Calculated properties

When Ni3Pd2 [R-3m] is calculated with DFT (r2SCAN), the average volume per atom is 12.6 Å3/atom.
When Cu24As7S32I [Cm] is calculated with r²SCANh, the net spin moment is 0.00 Bohr magnetons per atom.
We ran DFT (r2SCAN) on Ti2CN [P4/nmm] and found that its ρ is 5.16 g/cm3, its formation energy with respect to competing phases is 14 meV per atom, its atomisation energy per atom is 6.94 eV per atom and its D(EF) is 0.31 per eV per atom.
When a neutral Be vacancy in ordered BeTe0.5Se0.5 [I-42d] is calculated with DFT (r2SCAN), the change in net magnetic moment per vacancy is 1.66 μ_B.
When the (110) surface of NiNbO4 [C2/m] is calculated with DFT (r2SCAN), the surface energy σ is 1.04 J m⁻².
We ran r²SCAN+rVV10 on CsSc2Sb2 [I4/mmm] (face: (0 0 1)) and found that its surface energy weighted by Wulff facet area fractions is 0.49 J m⁻², its degree of flatness of the equilibrium particle shape is 2.39, its elongation of the equilibrium crystal habit is 1, its Wadell sphericity of the Wulff polyhedron is 0.81, its energy of formation for a particle 5 nanometres in size is -0.710 eV per atom and its area fraction of {001} facets in the Wulff shape is 32 %.
When Rb7BaSbTe3 [Immm] is calculated with r²SCAN+rVV10, the average volume per atom is 50.8 Å3/atom.
We ran DFT (r2SCAN) on CaIrO3 [C2/m] and found that its surface energy weighted by Wulff facet area fractions is 1.08 J m⁻², its Wulff area fraction of the main facet family is 38 %, its degree of flatness of the equilibrium particle shape is 1.22, its elongation of the equilibrium crystal habit is 1.05, its Wadell sphericity of the Wulff polyhedron is 0.87 and its energy of formation for a particle 5 nanometres in size is -1.676 eV per atom.
We ran DFT (r2SCAN) on Ta8Ni23 [P4/mmm] (non-spin-polarized) and found that its average volume per atom is 12.3 Å3/atom.
When MgMoN2 [P63/mmc] is calculated with DD-RSH-CAM with spin-orbit coupling, the calculated difference between the lowest direct and fundamental band gaps (E_dir − Eg) in DD-RSH-CAM is 1.05 eV.
When RhVO4 [Cmcm] is calculated with DFT (r2SCAN), the high-frequency dielectric constant ε∞ (r2SCAN) is 6.80.
When Ti4Pt2C3 [R-3m] is calculated with DFT (r2SCAN), the formation energy from the elements is -0.91 eV per atom.
When the (001) surface of LaNiRu [Imma] is calculated with DFT (r2SCAN), the work function φ is 3.02 eV.
We ran DFT (r2SCAN) on Sc3O [R-3m] and found that its ρ is 3.31 g/cm3, its atomisation energy per atom is 5.25 eV per atom and its D(EF) is 0.479 per eV per atom.
We ran DFT (r2SCAN) on Rb3Nd3SeS5 [P63] and found that its high-frequency dielectric constant ε∞ (r2SCAN) is 4.55.
We ran r²SCAN+rVV10 on the (31-1) surface of V8GaC4 [C2/m] and found that its work function φ is 4.15 eV.
When Y2Th4SnSe12 [P-31m] is calculated with r²SCAN+rVV10, the formation energy from the elements is -1.79 eV per atom.
When CrVO3 [R-3] is calculated with r²SCAN+U, the OER overpotential is 0.55 V, the reaction free energy of the OH* → O* step is 1.08 eV, the free energy of adsorption ΔG_ads of OH is 0.29 eV and the distance of the descriptor ΔG(*O) − ΔG(*OH) from 1.6 eV is 0.52 eV.
We ran r²SCAN, over all directions on NaDyO2 [R-3m] and found that its CBM effective mass is 0.45 m_e.
When CuSb6O8(SO4)2 [P-1] is calculated with r²SCAN+U+rVV10, the formation energy from the elements is -1.47 eV per atom.
When Ca3TeO6 [R-3] is calculated with r²SCAN+rVV10, the calculated band gap Eg is 3.88 eV.
We ran hybrid DFT (HSE06) on KCa2Ta3O10 [P-1] and found that its calculated Eg (direct) is 4.28 eV.
We ran an estimate of Ce³⁺'s light (r²SCAN+U ΔSCF and a learned potential's force constants, scaled to measurement) on Ba4Sr5B6N12 [P-43m] and found that its est. Ce(III) 5d-to-4f transition energy in emission is 2.28 eV.
We ran DFT (r2SCAN) on CdGeO3 perovskite [Pnma] and found that its B0 is 216 GPa.